{"formula": "B1 indium nitride", "experiment": "InN (P63mc): volume 15.39 Å³/atom (diffraction)", "xc": "vdW-DF-cx", "average volume per atom [Å^3/atom]": 13.0}
{"formula": "AlVRe2", "sg": "F-43m", "xc": "DFT (PBEsol)", "average volume per atom [Å^3/atom]": 14.0}
{"formula": "hexagonal V₂SiN₂S₂", "sg": "P6̄m2", "xc": "DFT (PBE)", "average volume per atom [Å^3/atom]": 11.7}
{"formula": "zinc-blende GaAs", "sg": "F-43m", "experiment": "volume 22.59 Å³/atom (diffraction)", "xc": "LAK", "average volume per atom [Å^3/atom]": 23.9}